Calculated properties

t-NbLaO4 by r²SCAN -> formation energy -3.42 eV per atom
Pt2Te3 (space group Pmmn, orthorhombic) by optB86b-vdW -> net magnetic moment 0.00 μB per atom
ScB2C4 (space group Pmc21, orthorhombic) by PBE -> density 2.92 g/cm³, energy above competing phases 96 meV/atom, cohesive energy 7.13 eV/atom, states at Fermi level 0.19 per eV per atom
PdCoLiF6 (space group P-31c, trigonal) by PBE -> formation energy -1.84 eV per atom
VAlCa2O6 (space group R-3, rhombohedral) by HSE06 -> computed least direct gap 2.93 eV
alpha-Cs3Sb2Cl9 (space group P-3m1, trigonal) by HSE06 -> computed least direct gap 3.11 eV [measured: Cs3Sb2Cl9 (orthorhombic beta phase, Pnma): optical gap = 2.98 eV (UV-vis diffuse reflectance)]
CuLiNa2F6 (space group Fm-3m, cubic) by r²SCAN -> volume 11.1 Å³ per atom
Ga2SrP2 (space group R-3m, rhombohedral), temperature: 300 by Boltzmann equation in PET-MAD, on a structure that the potential relaxed and DFT didn't -> share of the lattice thermal conductivity that is tunnelling between modes at 300 K by the Boltzmann equation in a learned potential 1 %, share of the heat-carrying phonons' scattering that is by four-phonon collisions at 300 K by the Boltzmann equation in a learned potential 8 %, free path beyond which half of the heat is carried at 300 K by the Boltzmann equation in a learned potential 48.5 nm